Within PBEsol, NiAlGe (space group F-43m) (at 4 GPa) (remark: without LO-TO splitting) is found to have a maximum zone-center phonon frequency (no LO-TO splitting) of 310 cm⁻¹.
Within PET-OMAD-S+D3(BJ) (machine-learned potential), GaBrI2 (space group C2/m) (at 4.5 GPa) (remark: without LO-TO splitting) is found to have a maximum zone-center phonon frequency (no LO-TO splitting) of 298 cm⁻¹.
Within r2SCAN, LiCuAl2S4 (space group I-4) (on the lattice of LiCuAl2Se4) (remark: without LO-TO splitting) is found to have a maximum zone-center phonon frequency (no LO-TO splitting) of 375 cm⁻¹.
Within r2SCAN, K2GaInO4 (space group P2/m) (remark: without LO-TO splitting) is found to have a maximum zone-center phonon frequency (no LO-TO splitting) of 544 cm⁻¹.
Experimentally, unstrained AgGaS2 (I-42d) has a highest zone-centre phonon of 368 cm⁻¹ (a transverse E mode). Within HSE06, chalcopyrite silver gallium sulfide (space group I-42d) (+3% biaxial strain in the (110) plane, other dimensions held) (remark: without LO-TO splitting) is found to have a maximum zone-center phonon frequency (no LO-TO splitting) of 340 cm⁻¹.
Within PET-MAD-S 1.6 (machine-learned potential), ordered Cd0.8Hg0.2S0.2Se0.8 (space group R3m) (+1.6% biaxial strain in the (0001) plane) (remark: without LO-TO splitting) is found to have a maximum zone-center phonon frequency (no LO-TO splitting) of 266 cm⁻¹.
Within SevenNet-0 (machine-learned potential), Heusler TiCo2Al (space group Fm-3m) (+3.6% biaxial strain in the (001) plane) (remark: without LO-TO splitting) is found to have a maximum zone-center phonon frequency (no LO-TO splitting) of 261 cm⁻¹.
Within r2SCAN, InGa6Sb7 (space group R3m) (remark: without LO-TO splitting) is found to have a maximum zone-center phonon frequency (no LO-TO splitting) of 225 cm⁻¹.